We ran SevenNet-l3i5 (machine-learned potential) on ZrCuGe (space group P4/nmm) (remark: without LO-TO splitting) and found that its highest-frequency Γ mode without LO–TO splitting is 214 cm⁻¹.
We ran SevenNet-l3i5 (machine-learned potential) on chalcopyrite ZnSiN2 (remark: without LO-TO splitting) and found that its highest-frequency Γ mode without LO–TO splitting is 863 cm⁻¹.
We ran DFT-HSE06 on LaAgMgCd4 (space group P4/mmm) (remark: without LO-TO splitting) and found that its highest-frequency Γ mode without LO–TO splitting is 189 cm⁻¹.
When CaMn2As2 (space group P-3m1) ((0001) biaxial strain, ε = +3%) is calculated with DFT-r2SCAN (remark: not the ground state; without LO-TO splitting), the highest-frequency Γ mode without LO–TO splitting is 209 cm⁻¹.
We ran DFT-r2SCAN on RaAlInTe4 (space group I222) ([100] axis strained uniaxially by -1.2%) (remark: without LO-TO splitting) and found that its highest-frequency Γ mode without LO–TO splitting is 310 cm⁻¹.
When Ca2BiSbO6 (space group R-3) (cell parameters taken from Ba2BiSbO6) is calculated with MACE-MPA-0 (machine-learned potential) (remark: without LO-TO splitting), the highest-frequency Γ mode without LO–TO splitting is 564 cm⁻¹.
When YIn2Al (space group P4/mmm) is calculated with DFT-PBEsol (remark: without LO-TO splitting), the highest-frequency Γ mode without LO–TO splitting is 227 cm⁻¹.
When RuNi2AgAl4 (space group P4/mmm) is calculated with DFT-PBEsol (remark: without LO-TO splitting), the highest-frequency Γ mode without LO–TO splitting is 350 cm⁻¹.
We ran DFT-r2SCAN on B2 IrAl (uniaxial [001] strain of -2.25%, laterally clamped) (remark: without LO-TO splitting) and found that its highest-frequency Γ mode without LO–TO splitting is 311 cm⁻¹.
When orthorhombic LaTaO4 ((100) biaxial strain, ε = +3%) is calculated with DFT-r2SCAN (remark: without LO-TO splitting), the highest-frequency Γ mode without LO–TO splitting is 809 cm⁻¹. Measurements on unstrained LaTaO4 (P21/c) find a highest zone-centre phonon of 832 cm⁻¹ (polycrystal, 97.5% dense, infrared reflectivity fit).
We ran DFT-r2SCAN on BeZn4Se5 (space group I-4) (remark: without LO-TO splitting) and found that its highest-frequency Γ mode without LO–TO splitting is 456 cm⁻¹.
We ran PET-MAD-S 1.6 (machine-learned potential) on MgTi2O4 spinel (space group Fd-3m) ([001] axis strained uniaxially by -1%) (remark: without LO-TO splitting) and found that its highest-frequency Γ mode without LO–TO splitting is 618 cm⁻¹.
We ran PET-MAD-S 1.6 (machine-learned potential) on rock-salt GaN (space group Fm-3m) (remark: without LO-TO splitting) and found that its highest-frequency Γ mode without LO–TO splitting is 267 cm⁻¹. Experiment gives GaN (F-43m) a highest zone-centre phonon of 552 cm⁻¹.
When Mg2Sc2MoWO8 (space group C2/m) is calculated with DFT-r2SCAN (remark: not the ground state; without LO-TO splitting), the highest-frequency Γ mode without LO–TO splitting is 656 cm⁻¹.
We ran DFT-PBEsol on Ta2GaB (space group R3m) (remark: without LO-TO splitting) and found that its highest-frequency Γ mode without LO–TO splitting is 710 cm⁻¹.
When ordered HgSe0.4Te0.6 (space group I-4m2) is calculated with Stillinger-Weber (force field) (remark: without LO-TO splitting), the highest-frequency Γ mode without LO–TO splitting is 204 cm⁻¹.
When Pb2SnZnSe4 (space group Pm) is calculated with DFT-r2SCAN (remark: without LO-TO splitting), the highest-frequency Γ mode without LO–TO splitting is 208 cm⁻¹.
When Ti3Pt3Pb2Si (space group P3m1) is calculated with DFT-PBEsol (remark: without LO-TO splitting), the highest-frequency Γ mode without LO–TO splitting is 324 cm⁻¹.
When Ti4SnGeAs2Te4 (space group I-42m) (P = 3 GPa) is calculated with rVV10 (remark: without LO-TO splitting), the highest-frequency Γ mode without LO–TO splitting is 260 cm⁻¹.
We ran DFT-HSE06 on zinc-blende BeSe (space group F-43m) (+1.2% biaxial strain in the (111) plane) (remark: without LO-TO splitting) and found that its highest-frequency Γ mode without LO–TO splitting is 508 cm⁻¹. As measured, BeSe (F-43m) has a highest zone-centre phonon of 501 cm⁻¹ (film, Raman scattering).
When Ga5NP4 (space group I-4) is calculated with DFT-r2SCAN (remark: without LO-TO splitting), the highest-frequency Γ mode without LO–TO splitting is 541 cm⁻¹.
When K2O (space group Pnma) is calculated with PET-MAD-S 1.6 (machine-learned potential) (remark: without LO-TO splitting), the highest-frequency Γ mode without LO–TO splitting is 324 cm⁻¹.
When 2H-ScCuO2 (space group P63/mmc) ([1-100] axis strained uniaxially by -2%) is calculated with r2SCAN+D3(BJ)-ATM (remark: without LO-TO splitting), the highest-frequency Γ mode without LO–TO splitting is 754 cm⁻¹.
When A15 Ta3Au ((001) biaxial strain, ε = -1%) is calculated with DFT-HSE06 (remark: without LO-TO splitting), the highest-frequency Γ mode without LO–TO splitting is 255 cm⁻¹.